Q: What does DFT (r2SCAN) give for Cs$_{3}$RbGa$_{4}$H$_{4}$ (Pm)?
A: The volume is 34.8 Å³/atom.

Task: estimate the DFT (r2SCAN) result for Ga$_{2}$Al$_{5}$As$_{2}$Sb$_{5}$ (R3m).
Answer: volume 27.4 Å³/atom

Q: What does PET-OMat-S (machine-learned potential) give for Ba$_{3}$SrNi$_{4}$O$_{8}$ (Imm2)?
A: The volume is 15.9 Å³/atom.

As measured, BiF3 (Fm-3m) has a volume of 12.09 Å³/atom (295 K, diffraction).
Task: estimate the r2SCAN+D3(BJ) result for BiF$_{3}$ (Cmcm) (remark: doubtful: two programs disagree under rev-vdW-DF2).
Answer: volume 13.4 Å³/atom

Q: What does MACE-MPA-0 (machine-learned potential) give for MoSi$_{4}$C$_{5}$ (R3m) (-0.5% (0001) biaxial strain)?
A: The volume is 10.8 Å³/atom.

Q: What does EAM (force field) give for Ta$_{5}$Ni (Cmmm)?
A: The volume is 16.9 Å³/atom.

Task: estimate the N12 result for AgCu$_{2}$PTe$_{4}$ (I$\bar{4}$2m).
Answer: volume 26.5 Å³/atom

Task: estimate the hybrid DFT (HSE06) result for Hf$_{2}$MnIr$_{2}$NiAl$_{2}$ (P$\bar{4}$m2).
Answer: volume 14.8 Å³/atom

Q: What does DFT-PBEsol give for TiRu$_{3}$CN$_{3}$ (P3m1)?
A: The volume is 10.0 Å³/atom.

Q: What does rev-vdW-DF2 give for Zr$_{3}$Nb$_{2}$Se$_{10}$ (C2/m)?
A: The volume is 23.5 Å³/atom.

Q: What does DFT-PBEsol give for SrNi2GaAl (I-4m2)?
A: The volume is 17.3 Å³/atom.

Q: What does HSE06+D3 give for HfMo2O8 (P-3m1)?
A: The volume is 16.4 Å³/atom.